Computed values

compound	symmetry	system	measured	functional	remark	result
ordered Si0.5Ge0.5	Pmma	-	-	GFN1-xTB (tight binding)	-	G_Hill 38.57 GPa; VRH Young's modulus 99.20 GPa; energy relative to the Cm phase -2.57 meV atom⁻¹
In4PAs2Sb	Pm	-	-	GGA-PBE	-	bulk modulus K 47 GPa
GaAl2BN4	Pmm2	-	-	LDA	-	calculated bandgap 1.80 eV
Ta2O5	Pmmn	-0.75% equibiaxial strain in (100)	unstrained Ta2O5 (phase not stated): density 8.2 g/cm³ (printed as specific gravity)	GGA-PBE	-	a-axis length 3.893 Å; lattice parameter b 13.03 Å; unit cell dimension c 3.876 Å; calculated density 7.465 g/cc; mean nearest-neighbour distance 1.945 Å; shortest Ta–neighbor distance in the first coordination shell 1.908 Å
AuAlSeTe	R3m	-	-	SevenNet-0 (machine-learned potential)	without LO-TO splitting	highest-frequency Γ mode without LO–TO splitting 359 cm^-1
SnSi2	I-4m2	-	-	r²SCAN	-	C33 122.8 GPa; C44 58.84 GPa; Hill-averaged Poisson ratio 0.226; Vickers hardness predicted by an empirical model 7.354 GPa; polycrystalline longitudinal sound velocity 5.917 km s⁻¹; polycrystalline transverse sound velocity 3.519 km s⁻¹
W3MoO12	I4mm	at 6 GPa	-	r²SCAN	doubtful	effective mass of electrons 0.26 mₑ
cubic SrF2	-	-	electronic permittivity 2.07 (on a single crystal)	r2SCAN+D3(BJ)-ATM	-	lowest ω_opt(Γ) (< 0 if imaginary) 226.0 cm^-1; mean high-frequency relative permittivity 2.164
ordered WSe0.5Te1.5	P3m1	-	-	PET-OMat-S (machine-learned potential)	doubtful: it includes the strain energy of another functional's geometry	formation energy from the elements -0.17 eV/atom
BaSnTi2O6	P4/mmm	-	-	GGA-PBEsol	-	formation energy from the elements -2.76 eV/atom
tetragonal Ruddlesden-Popper Sr3Hf2O7	I4/mmm	under uniaxial strain of -2.4% in the [110] direction	-	GGA-PBE	-	hole effective mass (harmonic mean over directions) 1.415 mₑ; strain energy per atom 5.337 meV atom⁻¹; uniaxial stress σ (positive in tension) -4.644 GPa
GaTe	-	2D sheet	-	SevenNet-l3i5+D3(BJ) (machine-learned potential)	-	lowest ω_opt(Γ) (< 0 if imaginary) 29.50 cm^-1
ordered Cd0.5Hg0.5S	R3m	under uniaxial strain of +1% in the [11-20] direction	-	WC	-	atomic volume 24.8 A^3/atom
Ag2Sn2C3	R3m	-	-	SevenNet-l3i5 (machine-learned potential)	without LO-TO splitting	highest-frequency Γ mode without LO–TO splitting 550 cm^-1
ordered Ta0.25Nb0.75N	Pm	-	-	LDA	-	density of states within about 0.2 eV of the Fermi energy 0.298 states/eV per atom
WCl6	Im-3m	-	WCl6 (R-3): volume 25.50 Å³/atom (diffraction)	r2SCAN+rVV10	-	atomic volume 34.0 A^3/atom
Zr9Cr4Si	P6_3/mmc	-	-	GGA-PBE	-	magnetic moment per atom 0.00 μB/atom
Li2Zn	P6/mmm	-	-	LDA	-	density of states within about 0.2 eV of the Fermi energy 0.381 states/eV per atom; mean Fermi speed 8.199 10⁵ m/s; G_Hill 21.71 GPa; VRH Young's modulus 54.77 GPa; C11 73.57 GPa; C12 19.69 GPa
In2NP	P3m1	-	-	GGA-PBE	-	calculated density 5.433 g/cc; mean nearest-neighbour distance 2.295 Å; a-axis length 3.877 Å; unit cell dimension c 6.447 Å; average distance from the In site to its first coordination shell 2.344 Å
wurtzite BAs	P6_3mc	-	-	r²SCAN	-	energy relative to zinc blende 11.86 meV atom⁻¹
Al6P5As	P3m1	-	-	HSE06@PBE	-	calculated E_g^dir 3.027 eV
In2GaAlN4	P3m1	P3m1 order with 30% unlike pairs	-	PET-OMAD-S (machine-learned potential)	-	formation energy from the elements -0.44 eV/atom
Zr2SiGe3N8	Cm	-	-	GGA-PBEsol	-	atomic volume 11.0 A^3/atom
TaC	P6_3/mmc	-	TaC (Fm-3m): shear modulus 221 GPa, Young's modulus 560 GPa	PET-OMat-S (machine-learned potential)	-	G_Hill 69.40 GPa; VRH Young's modulus 190.0 GPa; E − E_rocksalt 176.9 meV atom⁻¹
Zn2HgSTe2	P3m1	-	-	GGA-PBE	-	C44 15.81 GPa; Hill-averaged Poisson ratio 0.329; polycrystalline longitudinal sound velocity 3.330 km s⁻¹; polycrystalline transverse sound velocity 1.681 km s⁻¹; Debye temperature derived from elastic moduli 182.8 K
beta-quartz SiO2	-	-	a = 5.01, c = 5.47 Å (β-quartz), density 2.53 g/cm³ (β-quartz)	GGA-PBE	-	a-axis length 5.106 Å; unit cell dimension c 5.585 Å; calculated density 2.374 g/cc; mean nearest-neighbour distance 1.623 Å; shortest Si–neighbor distance in the first coordination shell 1.623 Å; distance from Si to its farthest first-shell neighbor 1.623 Å
NbVC2	P4/mmm	-	-	GGA-PBEsol	-	calculated bandgap 0.00 eV
Sb2S3	-	2D sheet	-	GGA-PBEsol	-	ionisation energy 5.38 eV
ordered Co2Si0.25Ge0.75	Imm2	at 8 gigapascals	-	GGA-PBEsol	-	atomic volume 10.6 A^3/atom
marcasite-type RuAs2	Pnnm	+1.5% uniaxial strain along [010]	-	PBE+SOC	-	hole effective mass (harmonic mean over directions) 0.287 mₑ; strain energy per atom 3.866 meV atom⁻¹; uniaxial stress σ (positive in tension) 4.761 GPa
ZnAl2SnO6	P-3m1	+2% equibiaxial strain in (0001), other strain components zero	-	PBE+D3(BJ)	-	lowest ω_opt(Γ) (< 0 if imaginary) 41.54 cm^-1
Ba2SrTi3O9	P4mm	-2.4% biaxial strain in the (001) plane	-	PET-OMAD-S (machine-learned potential)	-	atomic volume 12.3 A^3/atom